First-principles data

KNiO2 (space group C2/c) by r2SCAN meta-GGA => volume 17.8 Å³/atom
Pr10Si6O20(CN2)N4 (space group P1, no. 1) by r2SCAN meta-GGA => volume 13.8 Å³/atom
Rh2VGa (space group Fm-3m, no. 225) by r2SCAN meta-GGA => volume 13.7 Å³/atom
CaCrF5 (space group C2/c, no. 15) by r2SCAN+U => volume 14.1 Å³/atom; vs measured: volume 14.11 Å³/atom (diffraction)